compound & symmetry & case & theory & remark & ω_max(Γ) [cm-1] & experiment \\
\hline
ZnSn2MgO4 & P4mm & - & SevenNet-0+D3(BJ) (machine-learned potential) & without LO-TO splitting & 528 & - \\
SnSi3 & Fmm2 & under uniaxial strain of +1% in the [001] direction & PET-MAD-S 1.6 (machine-learned potential) & without LO-TO splitting & 461 & - \\
Al6P2As3Sb & Cm & under uniaxial strain of +1.6% in the [001] direction & r2SCAN & without LO-TO splitting & 400 & - \\
B2 TiNi & Pm-3m & - & PBE & without LO-TO splitting & 203 & - \\
GeSiO4 & Cmmm & +2.4% uniaxial strain along [100] & r2SCAN & without LO-TO splitting & 888 & - \\
ZnPbTe2 & - & free-standing 2D crystal, biaxial strain ε∥ = +1% & AM05 & without LO-TO splitting & 201 & - \\
MoSeTe & - & free-standing 2D crystal, in-plane uniaxial ε = +1.5%, ⊥ shortest lattice translation, other dimensions kept constant & PBE & without LO-TO splitting & 313 & - \\
Al2AsSb & P-4m2 & under uniaxial strain of +2% in the [110] direction & PET-MAD-S 1.6 (machine-learned potential) & without LO-TO splitting & 354 & - \\
TaGe2 & I4/mmm & under uniaxial strain of +3% in the [100] direction & rev-vdW-DF2 & without LO-TO splitting & 217 & - \\
NiTiGeSi & Pmn2_1 & - & PET-OMat-S (machine-learned potential) & without LO-TO splitting & 359 & - \\
NaCl-type InTe & - & +1% isotropic strain within the (001) plane & r2SCAN & without LO-TO splitting & 95 & - \\
2H-AlN & - & - & PBE & without LO-TO splitting & 710 & AlN (F-43m): highest zone-centre phonon 646 cm⁻¹ (film, infrared spectroscopic ellipsometry) \\
ZnHgS2 & R3m & - & Stillinger-Weber (force field) & without LO-TO splitting & 450 & - \\
SnBaP2O8 & C2/m & under uniaxial strain of -3% in the [010] direction & PBE & without LO-TO splitting & 1136 & - \\
3R-WS2 & R3m & - & PBE+D3(BJ) & without LO-TO splitting & 433 & WS2 (P63/mmc): highest zone-centre phonon 438.3 cm⁻¹ (powder, 300 K, infrared reflectance) \\
HgCd2SSe2 & I-4m2 & - & revPBE+D3(BJ) & without LO-TO splitting & 258 & - \\
Sr2AsF & P4/mmm & -2% isotropic strain within the (001) plane & SevenNet-l3i5 (machine-learned potential) & without LO-TO splitting & 246 & - \\
Sn2GeS3 & P-3m1 & - & PBEsol & without LO-TO splitting & 238 & - \\
C & - & free-standing 2D crystal, +1% in-plane uniaxial strain perpendicular to the shortest lattice vector & PBE & without LO-TO splitting & 1542 & - \\
CuAu-type InGaAs2 & - & pressure: 1.5 GPa & r2SCAN+rVV10 & without LO-TO splitting & 253 & - \\
HfSi4C5 & R3m & - & PET-OMat-S (machine-learned potential) & without LO-TO splitting & 887 & - \\
MnI2 & P-3m1 & at 8 GPa & rev-vdW-DF2 & not the ground state; without LO-TO splitting & 212 & - \\
Ga2GeSiO7 & Cm & - & SevenNet-0+D3(BJ) (machine-learned potential) & without LO-TO splitting & 1089 & - \\
ZrTiO4 & Cmmm & +1.6% biaxial strain in the (100) plane, other dimensions held & rigid-ion Morse (force field) & without LO-TO splitting & 864 & unstrained ZrTiO4 (alloy, Pbcn): highest zone-centre phonon 799 cm⁻¹ (Raman spectroscopy) \\
MgScS2I & I-4m2 & on the lattice of MgScSe2I & PBE & doubtful; without LO-TO splitting & 285 & - \\
Al2GaYN4 & P3m1 & - & PBE & without LO-TO splitting & 784 & - \\
TaNbSe5 & P2/m & - & MACE-MPA-0 (machine-learned potential) & without LO-TO splitting & 230 & - \\
CuCdS2 & C2/m & - & WC & without LO-TO splitting & 319 & - \\
Al2CuZr & P4/nmm & - & PET-OMat-S (machine-learned potential) & without LO-TO splitting & 320 & - \\
WS3 & Pm-3m & - & r2SCAN & without LO-TO splitting & 356 & - \\
MgPbS2 & P3m1 & - & PET-OMat-S (machine-learned potential) & without LO-TO splitting & 308 & - \\
AlInO3 & R3m & -1% isotropic strain within the (11-20) plane & PBEsol & without LO-TO splitting & 663 & - \\